Calculated properties

We ran TPSS on lithium rubidium molybdate [P6<sub>3</sub>, No. 173] and found that its formation energy is -2.14 eV per atom. When Sn4SbAs2 [Ama2] is calculated with PET-OMat-S (machine-learned potential), the atomic volume is 31.8 Å^3/atom. We ran HSE06 on Ni<sub>5</sub>PtRu<sub>4</sub> [Amm2, No. 38] and found that its mean density of states in a window of roughly ±0.2 eV centred on E<sub>F</sub> is 0.799 states/eV per atom. We ran PBEsol on In<sub>2</sub>ScZn [P4/mmm, No. 123] and found that its mean density of states in a window of roughly ±0.2 eV centred on E<sub>F</sub> is 0.333 states/eV per atom and its Fermi-surface average of v<sub>F</sub> is 7.547 10⁵ m/s. We ran HSE06 on ScB3N4 [P-43m] (P-43m order) and found that its lattice parameter along the a axis is 3.957 Å, its density is 3.576 g/cm³ and its mean nearest-neighbour distance is 1.689 Å. As measured, GaTaO4 (P2/c) has a band gap of 4.61 eV (powder, diffuse reflectance). We ran AM05 on gallium orthotantalate [P2<sub>1</sub>2<sub>1</sub>2, No. 18] and found that its theoretical energy gap is 2.67 eV. When CdMoN2 [P63mc] is calculated with r2SCAN, the density is 8.169 g/cm³, the mean nearest-neighbour distance is 2.110 Å, the lattice parameter along the a axis is 2.968 Å, the unit-cell edge length c is 12.60 Å and the mean Cd-site bond distance (CN = 4) is 2.354 Å. We ran HSE06 on Hg<sub>3</sub>Ru<sub>2</sub>Y [P6/mmm, No. 191] (remark: doubtful) and found that its formation energy is 0.16 eV per atom. When CaCd<sub>3</sub>O<sub>4</sub> [Cmmm, No. 65] is calculated with B1WC, the theoretical minimum direct energy gap is 1.358 eV. When Na<sub>2</sub>Se<sub>4</sub>SnZn [I-42m, No. 121] (under an applied pressure of 4 GPa) is calculated with HSE06, the theoretical energy gap is 2.45 eV. We ran RPA@r2SCAN on CoPdS<sub>2</sub> [P-6m2, No. 187] and found that its formation energy is -0.19 eV per atom. When AlAu<sub>4</sub>GaLa<sub>2</sub>Zn<sub>2</sub> [C222, No. 21] (under +5.4% shear between [100] and [010]) is calculated with HSE06, the elastic strain energy is 5.976 meV atom⁻¹ and the shear stress is 1.666 GPa. When CuO<sub>2</sub>Sr [P4/mmm, No. 123] (using the SrAgO<sub>2</sub> cell parameters) is calculated with LDA+U, the mean density of states in a window of roughly ±0.2 eV centred on E<sub>F</sub> is 0.236 states/eV per atom and the Fermi-surface average of v<sub>F</sub> is 5.548 10⁵ m/s. We ran r2SCAN on NbW5Mo [Fmm2] (+2% biaxial strain in the (010) plane) (remark: doubtful) and found that its elastic strain energy is 19.10 meV atom⁻¹. When Cr<sub>5</sub>Mn [Cmmm, No. 65] is calculated with r2SCAN, the mean density of states in a window of roughly ±0.2 eV centred on E<sub>F</sub> is 0.916 states/eV per atom. We ran HSE06+D3 on Hf<sub>3</sub>PtSe<sub>8</sub> [P1, No. 1] ((001) in-plane biaxial strain of -3%) and found that its lattice parameter along the a axis is 7.116 Å, its unit cell dimension b is 7.135 Å, its density is 7.959 g/cm³, its mean nearest-neighbour distance is 2.566 Å, its shortest center-to-vertex distance in the Se coordination polyhedron is 2.506 Å and its distance from Se to its farthest first-shell neighbor is 2.708 Å. When hexachlorobenzene (perchlorobenzene) is calculated with HSE06+D3(BJ), the atomic volume is 19.2 Å^3/atom. We ran BEEF-vdW on Fe5Zn [Cmmm] and found that its theoretical energy gap is 0.00 eV. When Co<sub>2</sub>NiPt [P4/mmm, No. 123] is calculated with EAM (force field), the stiffness matrix element C44 is 91.07 GPa, the Hill-averaged Poisson ratio is 0.366, the longitudinal wave velocity of the polycrystalline aggregate is 4.571 km/s, the S-wave velocity of the polycrystalline material is 2.102 km/s and the elastic-constant Debye temperature T<sub>D</sub> is 310.4 K. We ran PBEsol on plutonium diselenide [P4/nmm, No. 129] ((001) in-plane biaxial strain of +1%) and found that its magnetic moment is 1.64 μ_B/atom. When Cl<sub>6</sub>Na<sub>2</sub>SnZn [R3, No. 146] (using the Na<sub>2</sub>CdSnCl<sub>6</sub> cell parameters) is calculated with HSE06, the theoretical minimum direct energy gap is 4.041 eV. We ran PBEsol on Pt<sub>2</sub>S<sub>6</sub>SeTeV<sub>2</sub> [Cm, No. 8] and found that its theoretical energy gap is 0.00 eV. We ran r2SCAN on Al<sub>3</sub>CuRh [I4mm, No. 107] and found that its mean density of states in a window of roughly ±0.2 eV centred on E<sub>F</sub> is 0.380 states/eV per atom. When americium(IV) oxide [I4<sub>1</sub>/amd, No. 141] is calculated with PBEsol+SOC, the maximum local spin moment is 4.829 Bohr magnetons and the maximum absolute m<sub>orb</sub> over all atomic sites is 1.481 Bohr magnetons. When Co<sub>5</sub>Ga<sub>3</sub> [Cmmm, No. 65] is calculated with PBEsol, the atomic volume is 11.2 Å^3/atom. When Hf<sub>2</sub>S<sub>6</sub>Se<sub>4</sub>Sn<sub>3</sub> [P3m1, No. 156] (under an applied pressure of 2 GPa) is calculated with r2SCAN+rVV10, the m<sub>e</sub>* is 0.50 m0. When FeP<sub>2</sub>W [P-6m2, No. 187] is calculated with LDA (remark: doubtful: the average over energy may be far from the value at the Fermi level itself, and can even change the other way), the mean density of states in a window of roughly ±0.4 eV centred on E<sub>F</sub> is 0.610 states/eV per atom. When In5AlP5As [P3m1] is calculated with TM (remark: doubtful: it includes the strain energy of another functional's geometry), the formation energy is -0.20 eV per atom. We ran PBEsol on C<sub>5</sub>Si<sub>4</sub>V [R3m, No. 160] and found that its mean density of states in a window of roughly ±0.2 eV centred on E<sub>F</sub> is 0.188 states/eV per atom, its spin polarization P close to the Fermi level is 32.97 % and its maximum local spin moment is 0.727 Bohr magnetons. We ran r2SCAN on AuNi<sub>2</sub>Zn [I4/mmm, No. 139] ((001) in-plane biaxial strain of -1.5%) and found that its lattice parameter along the a axis is 3.779 Å, its unit-cell edge length c is 7.167 Å, its density is 12.32 g/cm³, its mean nearest-neighbour distance is 2.604 Å, its shortest center-to-vertex distance in the Zn coordination polyhedron is 2.604 Å and its distance from Zn to its farthest first-shell neighbor is 2.672 Å. When SeTe [C2/m] (-1% biaxial strain in the (001) plane) is calculated with r2SCAN+D3(BJ), the atomic volume is 30.1 Å^3/atom. We ran r2SCAN on LaSc6InN8 [C2/m] and found that its formation energy is -1.72 eV per atom.